## NiAs-type ScTe (P6₃/mmc, no. 194)
GGA-PBEsol results
a-axis lattice constant: 4.042 Å
cell parameter along the c axis: 6.939 Å
density ρ: 5.836 g/cm³
average nearest-neighbor distance: 2.908 Å
d_min(Te–first shell): 2.908 Å
longest Te bond length in the first coordination shell: 2.908 Å
experiment: a = 4.12, c = 6.748 Å (NiAs type), density = 5.65 g/cm³ (hexagonal, 298 K)

## dolomite (CaMgC₂O₆)
GGA-PBEsol results
a-axis lattice constant: 4.818 Å
cell parameter along the c axis: 15.85 Å
density ρ: 2.882 g/cm³
average nearest-neighbor distance: 1.480 Å
experiment: a = 4.8, c = 16 Å (dolomite), density = 2.86 g/cm³ (dolomite, 298 K, specific gravity)

## ScAuGe (P6₃mc, no. 186)
GGA-PBEsol results
a-axis lattice constant: 4.310 Å
cell parameter along the c axis: 6.785 Å
density ρ: 9.568 g/cm³
average nearest-neighbor distance: 2.659 Å
d_min(Au–first shell): 2.576 Å
longest Au bond length in the first coordination shell: 2.826 Å
experiment: a = 4.308, c = 6.846 Å (diffraction)

## InAl₂Sb₃ (I4̄m2, no. 119)
GGA-PBEsol results
a-axis lattice constant: 4.453 Å
cell parameter along the c axis: 18.75 Å
density ρ: 4.770 g/cm³
average nearest-neighbor distance: 2.700 Å

## hexagonal La₂O₃ (P3̄m1, no. 164), -2.4% uniaxial strain along [0001]
GGA-PBEsol results
a-axis lattice constant: 3.934 Å
cell parameter along the c axis: 5.900 Å
density ρ: 6.841 g/cm³
average nearest-neighbor distance: 2.424 Å
d_min(O–first shell): 2.359 Å
longest O bond length in the first coordination shell: 2.687 Å
experiment: unstrained La2O3 (P-3m1): a = 3.93, c = 6.12 Å (powder X-ray diffraction); unstrained La2O3 (hexagonal, P-3m1): density = 6.51 g/cm³ (X-ray)

## rocksalt PbTe, at 3 GPa
GGA-PBEsol results
a-axis lattice constant: 6.318 Å
density ρ: 8.817 g/cm³
average nearest-neighbor distance: 3.159 Å
d_min(Pb–first shell): 3.159 Å
longest Pb bond length in the first coordination shell: 3.159 Å
(V − V0)/V0: -5.671 %
experiment: PbTe (Fm-3m) at ambient pressure: density = 8.2379 g/cm³ (single crystal, 303.2 K); PbTe (cubic, Fm-3m) at ambient pressure: a = 6.46 Å (298 K)

## AgCu₂Al (P3̄m1, no. 164)
GGA-PBEsol results
a-axis lattice constant: 2.755 Å
cell parameter along the c axis: 8.346 Å
density ρ: 7.927 g/cm³
average nearest-neighbor distance: 2.583 Å

## gamma TiAl
GGA-PBEsol results
a-axis lattice constant: 2.794 Å
cell parameter along the c axis: 4.041 Å
density ρ: 3.939 g/cm³
average nearest-neighbor distance: 2.794 Å
d_min(Al–first shell): 2.794 Å
longest Al bond length in the first coordination shell: 2.826 Å
experiment: TiAl (tetragonal P4/mmm): a = 2.826, c = 4.074 Å (phase in multiphase Dy-doped Ti-Al alloy, XRD Rietveld refinement); TiAl (γ, L1_0, P4/mmm): density = 3.837 g/cm³

## cubic CaF₂, at 5 GPa
GGA-PBEsol results
a-axis lattice constant: 5.335 Å
density ρ: 3.415 g/cm³
average nearest-neighbor distance: 2.310 Å
d_min(Ca–first shell): 2.310 Å
longest Ca bond length in the first coordination shell: 2.310 Å
(V − V0)/V0: -4.962 %
experiment: CaF2 (cubic, Fm-3m) at ambient pressure: density = 3.18 g/cm³ (293 K); CaF2 (fluorite, Fm-3m) at ambient pressure: a = 5.46 Å (298 K)

## BaCu2Se2 (I4/mmm), -0.5% biaxial strain in the (001) plane
r2SCAN meta-GGA results
a-axis lattice constant: 4.021 Å
cell parameter along the c axis: 13.24 Å
density ρ: 6.554 g/cm³
average nearest-neighbor distance: 2.676 Å
d_min(Se–first shell): 2.501 Å
longest Se bond length in the first coordination shell: 2.501 Å
experiment: unstrained BaCu2Se2 (I4/mmm): a = 4.04, c = 13.185 Å (diffraction)

## alpha-KHF₂ (I4/mcm, no. 140), at 4 GPa
GGA-PBEsol results
a-axis lattice constant: 5.451 Å
cell parameter along the c axis: 6.439 Å
density ρ: 2.712 g/cm³
average nearest-neighbor distance: 1.513 Å
d_min(K–first shell): 2.631 Å
longest K bond length in the first coordination shell: 2.631 Å
experiment: KHF2 (tetragonal, I4/mcm) at ambient pressure: a = 5.67, c = 6.81 Å; KHF2 (α, I4/mcm) at ambient pressure: density = 2.37 g/cm³ (relative density)

## MgZnO₂ (P6̄m2, no. 187)
GGA-PBEsol results
a-axis lattice constant: 3.472 Å
cell parameter along the c axis: 4.281 Å
density ρ: 4.522 g/cm³
average nearest-neighbor distance: 2.004 Å
d_min(Zn–first shell): 2.004 Å
longest Zn bond length in the first coordination shell: 2.141 Å

## CoNiSi₄ (R3̄m, no. 166)
r2SCAN meta-GGA results
a-axis lattice constant: 3.768 Å
cell parameter along the c axis: 18.49 Å
density ρ: 5.038 g/cm³
average nearest-neighbor distance: 2.290 Å

## Ge2SiC (P-4m2)
r2SCAN meta-GGA results
a-axis lattice constant: 3.570 Å
cell parameter along the c axis: 5.146 Å
density ρ: 4.693 g/cm³
average nearest-neighbor distance: 2.149 Å
d_min(Si–first shell): 2.320 Å
longest Si bond length in the first coordination shell: 2.320 Å

## rock-salt ZnO (Fm-3m)
GGA-PBEsol results
a-axis lattice constant: 4.274 Å
density ρ: 6.923 g/cm³
average nearest-neighbor distance: 2.137 Å
d_min(O–first shell): 2.137 Å
longest O bond length in the first coordination shell: 2.137 Å
experiment: a = 4.28 Å (NaCl type), density = 6.91 g/cm³ (rock salt)

## AlBN₂ (Cm, no. 8), +1% biaxial strain in the (001) plane
rev-vdW-DF2 results
a-axis lattice constant: 5.731 Å
cell length b: 2.750 Å
cell parameter along the c axis: 4.839 Å
density ρ: 2.953 g/cm³
average nearest-neighbor distance: 1.597 Å
d_min(Al–first shell): 1.859 Å